Simulation summary

(1 0 0) Na₂AgAs surface (space group Cmme, orthorhombic) | r2SCAN+rVV10 | surface energy 0.3 J/m²
CsTi₂TaS₆ (space group P6̄2m, hexagonal) | r2SCAN | calculated band gap 0.0 eV
TiV₂W (space group Fm3̄m, cubic) | r2SCAN | density 9.23 g/cm³ | energy above competing phases 24 meV/atom | cohesive energy 5.52 eV/atom | states at Fermi level 0.93 per eV per atom
Rb₂CdSiTe₄ (space group I4̄2m, tetragonal) | r2SCAN | density 4.75 g/cm³ | energy above competing phases -7 meV/atom | cohesive energy 2.80 eV/atom
Ca₆HgSn₂Te₉ (space group P3̄1m, trigonal), neutral vacant Ca site (Va_{Ca}), Ca-rich growth conditions | r2SCAN | formation energy 4.5 eV
CsSc₇Ir₄Pt₄Al₃Te₂ (space group Pmmm, orthorhombic) | r2SCAN | volume 20 Å³ per atom
CsBa3Mg7Al9N16 (space group P1) | r2SCAN | shear modulus 88 GPa | Young's modulus 216 GPa
Ni₃Pb₂S₂ (space group R3̄m, rhombohedral) | r2SCAN | density 8.69 g/cm³ | energy above competing phases 7 meV/atom | states at Fermi level 0.46 per eV per atom [experimental value: density = 8.867 g/cm³ (shandite (β), 298 K, X-ray density)]
V₂O₅ (space group P3₁12, trigonal) | r2SCAN | density 2.87 g/cm³ | energy above competing phases 40 meV/atom | cohesive energy 5.80 eV/atom [experimental value: V2O5 (Pmmn): density = 3.352 g/cm³ (295.8 K), cohesive energy = 5.6292 eV per atom (0 K)]
Ti2GeSi (space group Pmn21), (001) surface | r2SCAN | surface energy 1.7 J/m²
Pt₄Ag₃Au₅ (space group Cm, monoclinic) | r2SCAN | formation energy 0.0 eV per atom
HfGe7Si4Se24 (space group P1), (201) surface | r2SCAN+rVV10 (remark: may be polar) | surface energy 0.6 J/m²
(101̄7) Zr₄W₃Mo₃Re₂ surface (space group R3̄m, rhombohedral) | r2SCAN | surface energy 3.1 J/m²
Bi2O3 (space group P-421c) | r2SCAN | volume 17 Å³ per atom [experimental value: volume = 16.88 Å³/atom (diffraction)]
BaSrNF (space group R3m, rhombohedral) | r2SCAN+rVV10 | density 5.24 g/cm³ | energy above competing phases 5 meV/atom | cohesive energy 4.54 eV/atom
(0 0 1) YCu₆Ga₆ surface (space group Immm, orthorhombic) | r2SCAN | adsorption energy of whole NH3 in r2SCAN -1.11 eV
KPb₁₂MoS₁₄ (space group P1, triclinic) | r2SCAN+rVV10 | calculated band gap 0.6 eV
BaGa₂Te₄ (space group I422, tetragonal) | r2SCAN+rVV10 | density 5.37 g/cm³ | energy above competing phases 7 meV/atom | cohesive energy 3.54 eV/atom
Hf₂Ge₂AsTe (space group P4mm, tetragonal) | r2SCAN | density 9.83 g/cm³ | energy above competing phases 50 meV/atom | cohesive energy 4.98 eV/atom | states at Fermi level 0.27 per eV per atom
In₂Se₃ (space group R3m, rhombohedral) | r2SCAN | density 5.44 g/cm³ | energy above competing phases -20 meV/atom | cohesive energy 3.16 eV/atom [experimental value: In2Se3 (P63/mmc): density = 5.67 g/cm³; In2Se3 (phase not stated): cohesive energy = 3.05 eV per atom (heats of formation)]
Sr₄SnSe₂S₃ (space group R3̄m, rhombohedral) | r2SCAN | calculated band gap 2.0 eV
Li₂Si₄O₉ (space group P1̄, triclinic) | r2SCAN | formation energy -2.9 eV per atom
Ba₅Co₅O₁₃F (space group Cc, monoclinic) | r2SCAN+U | shear modulus 45 GPa | Young's modulus 117 GPa
ScZrNi (space group P4/mbm, tetragonal) | r2SCAN (remark: the magnetic order is undecided) | largest atomic moment 0.22 μB | magnetisation 0.16 T | size of the spin polarisation at Fermi level 12 % | lead of parallel spins over the best other order 0.0 meV per magnetic atom